Simulation summary

| Crystal | Space group | System | experiment | Functional | Remark | Result |
|---|---|---|---|---|---|---|
| (001)-oriented Bi2Li9Sb surface | Immm | 21.0 Å film | - | DFT (PBEsol) | - | CBM depth below vacuum 3.34 eV |
| Pt2SeSTe2 | - | sheet | - | r2SCAN meta-GGA | doubtful | CBM depth below vacuum 5.07 eV |
| (10-10)-oriented Al6SbAs5 surface | P31m | 18.3 Å film | - | DFT (PBEsol) | - | average nearest-neighbor distance 2.461 angstrom; film thickness t from the outermost nuclear positions 16.77 angstrom; minimum distance between any two atoms 2.396 angstrom |
| (100)-oriented MoNb surface | P2/m | 3.7 Å film | - | DFT (PBE) | doubtful: it includes the strain energy of another functional's geometry | specific surface energy 2.72 J/m2 |
| Co3PtPd2O6 | C2/m | - | - | DFT-LDA | - | unit cell dimension a 14.18 angstrom; b lattice parameter 2.779 angstrom; unit-cell parameter c 6.662 angstrom; density ρ 9.625 g cm⁻³; average nearest-neighbor distance 1.890 angstrom; β (conventional cell) 116.5 degrees |
| InSc3Y2N6 | Cm | - | - | DFT (PBE) | - | CBM effective mass 0.35 m_0 |
| NiPtSi2 | Pmn21 | - | - | CHGNet 0.3.0 (machine-learned potential) | - | volume 13.9 Å^3/atom |
| LiNH2O3 | P21/c | sheet, 2 layers | - | HSE06@PBE | - | computed minimum direct band gap 4.496 eV |
| MgCd5O6 | P31m | - | - | SevenNet-0 (machine-learned potential) | - | volume 16.2 Å^3/atom |
| InAl2P3 | Pmm2 | neutral Al vacancy (site 3 of 3), 24-atom cell, from the pure elements | - | DFT (PBE) | - | formation enthalpy 4.75 eV |
| (100)-oriented PdNi3 surface | Pmmn | 8.4 Å film | - | DFT (PBE) | - | net magnetization 0.61 μB per atom |
| ordered Sc0.5Al0.5N | - | (110) film, about 8 Å thick ({100} on the underlying cubic axes), with Ga for the outermost Sc | - | HSEsol | - | CBM depth below vacuum 3.23 eV |
| (11-20)-oriented Ga2CaAs2 surface | R-3m | 8.1 Å film | - | PW91 | - | CBM depth below vacuum 3.53 eV |
| Pd3P2S8 | P-3m1 | sheet, 3 layers | - | PBE+D3(BJ) | - | average nearest-neighbor distance 2.118 angstrom; height difference Δz between the highest and lowest atoms 23.39 angstrom; mean layer spacing 7.308 angstrom |
| rock-salt LiCl | Fm-3m | Pt substituting for Li, 1 in 16 | - | HSE06@PBE | - | computed occupied-unoccupied gap 2.306 eV; net μ_spin per cell 1 μ_B; largest on-site spin moment 0.668 μ_B |
| ZnSnN2 | R3m | neutral H interstitial, 28-atom cell | - | LAK | - | computed occupied-unoccupied gap 0.000 eV |
| HfSiO4 | Cmmm | (010) surface, 6.5 Å film | bulk HfSiO4 (amorphous): band gap = 6.0 eV | HSE06@PBE | - | computed electronic band gap 4.08 eV |
| NiAs-type VP | P63/mmc | - | volume = 13.62 Å³/atom (diffraction) | MACE-MPA-0 (machine-learned potential) | - | volume 13.2 Å^3/atom |
| (010)-oriented Be4Mg2P3N surface | Cm | 7.0 Å film | - | HSE06@PBE | - | computed electronic band gap 2.12 eV |
| (11-20)-oriented ordered In0.5Ga0.5Sb surface | P3m1 | 8.9 Å film | bulk In0.5Ga0.5Sb (alloy, F-43m): band gap = 0.34 eV | LAK | - | computed electronic band gap 1.18 eV |
| Ta2Si | I4/mcm | - | formation enthalpy = -30.7 kcal/mol (tetragonal) | DFT (PBE) | - | enthalpy of formation -0.55 eV atom⁻¹ |
| Pt3Ti3Ge2Si | P3m1 | - | - | PET-OMat-S (machine-learned potential) | - | K_0 159 GPa |
| (010)-oriented ordered SnS1.5Te0.5 surface | Imm2 | 8.0 Å film | - | PET-MAD-S 1.6 (machine-learned potential) | - | specific surface energy 0.24 J/m2 |
| IrAsI | P3m1 | sheet, 3 layers | - | PBE+D3(BJ) | - | average nearest-neighbor distance 2.561 angstrom; mean layer spacing 5.391 angstrom |